Cr₃Fe₃Ge₂ [Amm2] by r2SCAN+rVV10 (remark: doubtful) -> computed band-gap energy 0.00 eV
β-elemental tin, +2% biaxial strain in the (001) plane by r2SCAN meta-GGA -> computed band-gap energy 0.00 eV [experiment: unstrained Sn (I41/amd): band gap = 0 eV (a metal, no gap)]
ordered WS₁.₅Se₀.₅, isolated sheet, -1% uniaxial strain in its plane, at right angles to a shortest lattice vector by DFT (PBEsol) -> computed band-gap energy 1.85 eV
Mg2SnSiN4 [C2] by GLLB-SC -> computed band-gap energy 4.09 eV
HfSnO₄ [P-4m2] by HSE06 hybrid DFT -> computed band-gap energy 3.14 eV
SiC₃ [Imm2], +2% uniaxial strain along [100] by GFN1-xTB (tight binding) -> computed band-gap energy 1.07 eV
ordered Mg₀.₂₅Zn₀.₇₅O [P3m1], +2.4% biaxial strain in the (11-20) plane, other dimensions held by PBE0@PBE -> computed band-gap energy 3.55 eV [experiment: Mg0.25Zn0.75O (alloy, P63mc): band gap = 3.83 eV (film, optical absorption)]
wurtzite CdO [P63mc] by B3LYP -> computed band-gap energy 1.46 eV [experiment: CdO (Fm-3m): optical gap = 2.1 eV (mostly optical data, may exceed electronic gap)]
ZrPdSi₂ [Pmn2₁], on the lattice of ZrNiSi2 by DFT (PBEsol) -> computed band-gap energy 0.00 eV
TiGe₃Si₂N₈ [Pm] by DFT (PBEsol) -> computed band-gap energy 2.13 eV
ordered NaCl₀.₈Br₀.₂ [R-3m], -1.2% biaxial strain in the (0001) plane by DFT (PBEsol) -> computed band-gap energy 4.13 eV
ordered W₀.₅Mo₀.₅Se₂, isolated sheet by HSE03 -> computed band-gap energy 1.76 eV
gallium monophosphide, isolated sheet by DFT (PBE) -> computed band-gap energy 1.21 eV
zinc telluride [F-43m], -0.8% biaxial strain in the (001) plane by GW (G₀W₀@PBE) -> computed band-gap energy 2.29 eV [experiment: unstrained ZnTe (zincblende, F-43m): band gap = 2.3 eV]
SiSSe [P3m1] by PBE0 -> computed band-gap energy 2.04 eV
GaAlAsBi [I2₁2₁2₁] by HSE06 hybrid DFT -> computed band-gap energy 0.55 eV